Calculated properties

| Formula | Space group | Case | Theory | Remark | Result | experiment |
|---|---|---|---|---|---|---|
| C₂LuNb | #166 | - | PET-OMat-S (machine-learned potential) | - | formation energy -0.55 eV/atom | - |
| MoO₉W₂ | #123 | - | r²SCAN | doubtful: it includes the strain energy of another functional's geometry | formation energy -2.14 eV/atom | - |
| AgLiO₆Ta₂ | #146 | - | GGA-PBE | doubtful | hole mass (harmonic mean over directions) 1.867 m_e | - |
| dolomite-type BaB2TiO6 | R-3 | - | GGA-PBEsol | - | lattice constant a 5.036 Å; lattice constant c 16.34 Å; density 4.203 g/cm³; mean distance to the nearest neighbour 1.572 Å | a = 5.026, c = 16.397 Å (single crystal, single-crystal X-ray diffraction) |
| VNb2TaO8 | Cmmm | - | GGA-PBE | - | net magnetic moment 0.28 μB/atom | - |
| BiCa₃CoO₆ | #167 | - | PBE+U | - | lattice constant a 9.259 Å; lattice constant c 11.44 Å | - |
| Sb₂SeTe₂ | - | 2D sheet, ε_biax = -1.5% in plane | r²SCAN | - | calculated smallest direct gap 1.018 eV | - |
| chromium monoantimonide | #194 | input structure: wurtzite (B4) | AM05 | - | net magnetic moment 1.53 μB/atom | - |
| ordered Hf₀.₅Ti₀.₅C | #59 | - | SevenNet-l3i5 (machine-learned potential) | without LO-TO splitting | highest zone-center phonon frequency 678 cm-1 | - |
| digold sulfide | #224 | pressurized to 6 GPa | GGA-PBEsol | - | lattice constant a 5.163 Å; density 10.28 g/cm³; mean distance to the nearest neighbour 2.236 Å; shortest distance from Au to its first shell of neighbours 2.236 Å; longest distance from Au to its first shell of neighbours 2.236 Å; change in volume -6.200 % | Au2S (Pn-3m) at ambient pressure: a = 5.021 Å (diffraction); Au2S (cubic, Pn-3m) at ambient pressure: density = 11 g/cm³ (298 K) |
| cubic indium mononitride | - | biaxially strained by -1.5% in the (001) plane | r²SCAN | - | volume 15.4 Å³/atom | unstrained InN (P63mc): volume = 15.39 Å³/atom (diffraction) |
| Al₂CuNiRu | #107 | in the RuNiAgAl₂ lattice | WC | - | density of states within about 0.2 eV of the Fermi level 0.564 states/eV per atom | - |